In5P2As3 (R3m) by PET-MAD-S 1.6 (machine-learned potential) -> volume 27.3 Å³/atom
monoclinic Bi1 Sb3 Te6 (Pm, monoclinic) by PBE+D3(BJ) -> volume 32.0 Å³/atom
orthorhombic hafnium tin sulfide (HfSnS<sub>4</sub>) (Cmmm, orthorhombic) by DFT (PBE) -> volume 23.5 Å³/atom
hexagonal Mo-Ni compound MoNi (P-6m2, hexagonal) by DFT (PBEsol) -> volume 13.0 Å³/atom
hexagonal niobium tungsten molybdenum sulfide (NbWMo<sub>2</sub>S<sub>8</sub>) (P-6m2, hexagonal), at 1 GPa by PBE+D3(BJ) -> volume 17.3 Å³/atom
WMoS4 (R3m) by PBE+D3(BJ) -> volume 17.3 Å³/atom
orthorhombic zirconium niobium oxide (ZrNb<sub>3</sub>O<sub>8</sub>) (Cmmm, orthorhombic) by DFT (PBE) -> volume 12.3 Å³/atom
orthorhombic tin tungsten molybdenum sulfide (Sn<sub>2</sub>WMoS<sub>8</sub>) (Pmm2, orthorhombic), uniaxially strained by -3% along [100] by PBE+D3(BJ) -> volume 19.4 Å³/atom
monoclinic indium gallium sulfide (In<sub>3</sub>GaS<sub>4</sub>) (Cm, monoclinic) by PET-OMAD-S+D3(BJ) (machine-learned potential) -> volume 23.4 Å³/atom
trigonal mercury zinc selenide (HgZnSe<sub>2</sub>) (P3m1, trigonal) by DFT (PBEsol) -> volume 25.6 Å³/atom
tetragonal copper sulfide (CuS) (P4<sub>2</sub>/mmc, tetragonal), at 10 GPa by DFT-LDA -> volume 15.5 Å³/atom; vs expt.: CuS (P63/mmc) at ambient pressure: volume 16.97 Å³/atom (diffraction)
Sr2ZrRuO6 (I4/m) by DFT (PBE) -> volume 13.3 Å³/atom